Simulation summary

Cd₃TeS₂ in #156 was studied in r2SCAN+rVV10, where its volume equals 28.0 Å³/atom.
Measurements on GaP (F-43m) find a volume of 20.24 Å³/atom (diffraction). Within DFT (r2SCAN), wurtzite GaP in #186 is found to have a volume of 20.3 Å³/atom.
Within r2SCAN+U, Ag₂MoO₅ in #15 is found to have a volume of 13.9 Å³/atom.
Within r2SCAN+U, AcCuO₃ in #221 is found to have a volume of 12.0 Å³/atom.
Cu₄O₄N in #2 was studied in r2SCAN+U+rVV10, where its volume equals 11.6 Å³/atom.
CsSr₇Cu₄(AsO₄)₇(SO₄) in #6 was studied in r2SCAN+U, where its volume equals 15.8 Å³/atom.
ThRuTe in #216 was studied in DFT (r2SCAN), where its volume equals 24.9 Å³/atom.
Within DFT (r2SCAN), LiRuO₃ in #148 is found to have a volume of 10.6 Å³/atom.
In experiments on BAs (F-43m), the volume is 13.63 Å³/atom (diffraction). Within r2SCAN+rVV10, cubic BAs in F-43m is found to have a volume of 13.6 Å³/atom.
Ba₃Ni₂PtO₉ in #62 was studied in r2SCAN+U, where its volume equals 14.1 Å³/atom.
Measurements on Ca4Al6O13 (I-43m) find a volume of 15.12 Å³/atom (diffraction). Within HSEsol, Ca4Al6O13 in I-43m is found to have a volume of 14.5 Å³/atom.
Within DFT (r2SCAN), Ta12C7 in P31m is found to have a volume of 13.3 Å³/atom.
Re₂Pd₃ in #166 was studied in DFT (r2SCAN), where its volume equals 14.6 Å³/atom.
Within DFT (r2SCAN), Ba3Sr3Be2O8 in P-6 is found to have a volume of 16.7 Å³/atom.
Within DFT (r2SCAN), Ti₆In₂Al₂N₃ in #166 is found to have a volume of 14.3 Å³/atom.
Ag₁₈AuHg₃In₆ in #176 was studied in DFT (r2SCAN), where its volume equals 18.8 Å³/atom.